Computed values

crystal	space group	system	expt.	method	remark	result
ZrPtS4	P2/m	-	-	HSE06@PBE	-	computed VBM–CBM gap 1.22 eV
WSSe	-	atomically thin sheet, +3% in-plane uniaxial strain perpendicular to the shortest lattice vector, other dimensions fixed	-	PET-OMat-S (machine-learned potential)	-	lowest zone-center optical phonon frequency (negative if imaginary) 105.3 cm⁻¹
Hf₂ZrMoN₄	P4mm	-	-	PET-OMat-S (machine-learned potential)	-	incompressibility 254 GPa
t-elemental selenium	-	-	volume 26.10 Å³/atom (diffraction)	PBEsol	doubtful: it relaxed to a cell whose proportions differ from the given one's by over 8%	average volume per atom 23.9 Å³/atom
β-elemental tin	-	-	-	vdW-DF	-	electronic density of states near the Fermi level (within about 0.2 eV) 0.570 states/eV per atom; average band velocity magnitude at EF 11.39 10⁵ m/s
NbMoS₄	-	atomically thin sheet, in-plane uniaxial ε = +3%, ⊥ shortest lattice translation	-	LDA	-	electronic density of states near the Fermi level (within about 0.2 eV) 0.479 states/eV per atom
Au₂AgSn	P6̄m2	-	-	PET-OMat-S (machine-learned potential)	-	second-order elastic constant C11 73.58 GPa; second-order elastic constant C12 73.05 GPa; second-order elastic constant C13 65.18 GPa; second-order elastic constant C33 137.9 GPa; second-order elastic constant C44 22.48 GPa
Ba₂AgAuBi₂	P6̄m2	-	-	LDA	without LO-TO splitting	ω_max(Γ) 139 cm⁻¹